Simulation summary

Calculations on Th2B2C3(11-1) surface (C2/m, no. 12) with DFT-r2SCAN yield a surface energy of 1.00 J/m2.
Calculations on Mn7F16(11-23) surface (R-3, no. 148) with r2SCAN+U yield a surface energy of 0.40 J/m2.
With a learned potential, quasi-harmonic to first order, on a structure that the potential relaxed and DFT didn't, we obtain for 3C-GaP a thermal expansion along c at 300 K by a learned potential of 4.6 10⁻⁶/K. As measured, GaP (F-43m) has a linear thermal expansion coefficient of 5.3 10⁻⁶/K (zincblende, 300 K).
Calculations on Fe3Al2Si3 (P-1, no. 2) with DFT-r2SCAN yield a volume of 12.0 Å³/atom. Experimentally, it has a volume of 12.54 Å³/atom (293 K, diffraction).